Calculated properties

Within rVV10+SOC, a film, in (0001) orientation, of CoCu4 (about 10 Å thick ({111} on the underlying cubic axes), with Ag for the outermost Cu) is found to have a magnetic moment of 0.3 μB per atom. Within hybrid DFT (HSE06), the (100) face of V2HfMoO8 in Cmm2, #35 (9.8 Å film) is found to have a magnetic moment of 0.2 μB per atom. Within DFT (PBEsol), Ir3Co4 in R-3m, #166 is found to have a magnetic moment of 1.0 μB per atom. The (100) surface of MgMnSi in P4/nmm (5.7 Å film) was studied in DFT-LDA, where its magnetic moment equals 0.8 μB per atom. Within DFT (PBEsol), the (11-20) face of AlB2-type gadolinium diboride (6.5 Å film) is found to have a magnetic moment of 2.4 μB per atom. The (010) surface of Ta2Co3Cu3 in Cm (7.2 Å film) was studied in DFT-LDA, where its magnetic moment equals 0.1 μB per atom. The (110) face of FeCu8 in I4/mmm, #139 (10.7 Å film) was studied in hybrid DFT (HSE06) (remark: not the ground state), where its magnetic moment equals 0.4 μB per atom. Within hybrid DFT (HSE06), quaternary Heusler MnRhCoSn is found to have a magnetic moment of 1.4 μB per atom. Measurements on it find a saturation moment per atom of 1.208 μB (5 K, SQUID magnetometry). HfTiMo2W2O18 in I4mm was studied in hybrid DFT (HSE06) (remark: doubtful), where its magnetic moment equals 0.0 μB per atom. The (101) face of MnAu4Ag in P4/mmm, #123 (9.4 Å film) was studied in HSEsol (remark: not the ground state), where its magnetic moment equals 0.8 μB per atom. Within HSE06+D3(BJ), a 2D sheet of NpSeO5 in P2_1/m, #11 (2 layers) is found to have a magnetic moment of 0.1 μB per atom. The (100) surface of Pt8Ni in I4/mmm (4.1 Å film) was studied in GAM, where its magnetic moment equals 0.1 μB per atom.